compound, symmetry, system, expt., functional, remark, result
HfSiSe, P4/nmm, -1% biaxial strain in the (001) plane, -, PBEsol, -, half-trace of the in-plane stress tensor (compression negative) -2.365 GPa
calcium titanium trioxide (CaTiO3), "Pm-3m, no. 221", -, "CaTiO3 (orthorhombic perovskite, Pnma): smallest direct gap = 3.5 eV (Gamma-Gamma, approximate)", HSEsol, -, calculated Eg^dir 3.778 eV
Ni3Cs2P2I2, "Fmm2, no. 42", -1% isotropic strain within the (100) plane, -, PBEsol, doubtful, directionally averaged hole effective mass (harmonic mean) 2.752 m₀
Sn2Cu3Ni3, "Amm2, no. 38", -1.2% isotropic strain within the (100) plane, -, RPBE, -, DOS within ~0.2 eV of EF 0.558 states/eV per atom
Sn2MgIn, Fm-3m, -, -, PBE, -, lowest zone-centre optic mode frequency (negative when imaginary) 61.84 1/cm
TiZrSi2, "Pmn21, no. 31", +2% isotropic strain within the (010) plane, -, optB88-vdW, -, DOS within ~0.2 eV of EF 0.311 states/eV per atom
Ge2SSe, "R-3m, no. 166", pressure: 1 GPa, -, PBE, -, volume 20.9 A^3/atom
ScLiAg2F6, "Fm-3m, no. 225", pressure: 6 GPa, -, PBE, -, volume 12.1 A^3/atom
rhombohedral Sb, R-3m, -, "volume = 29.99 Å³/atom (78 K, diffraction)", PBE, -, volume 31.8 A^3/atom
TiZrCd2O6, "R3, no. 146", -, -, PBE0, -, calculated band gap Eg 4.56 eV
Nb2TaN3, "Amm2, no. 38", -, -, PET-MAD-S 1.6 (machine-learned potential), -, volume 10.9 A^3/atom
TiNiNa2O4, "P2/m, no. 10", -, -, PBE, doubtful, me* 1.79 m₀
caesium silver antimony chloride double perovskite, "Fm-3m, no. 225", +1% isotropic strain within the (110) plane, -, r²SCAN, doubtful, me* 0.36 m₀
SnGe2O6, "C222, no. 21", -, -, HSE06@PBE, -, calculated band gap Eg 4.14 eV
cubic thallium monoiodide, "Pm-3m, no. 221", -, volume = 36.99 Å³/atom (diffraction), PW91, -, volume 38.9 A^3/atom
Ca2K3SbO6, "Fddd, no. 70", -1.2% uniaxial deformation along [010], -, PBEsol, -, E_strain 0.958 meV atom⁻¹; tension-positive uniaxial stress -1.575 GPa